We ran r²SCAN+rVV10 on cubic Cs6Na2Te (#225) and found that its E_form is -0.35 eV per atom.
When Al2Se3 (Cc) is calculated with HSE06 hybrid DFT, the E_form is -0.99 eV per atom. When it is measured, the formation enthalpy is -566.8 kJ/mol (powder, 298 K, tabulated standard enthalpy of formation).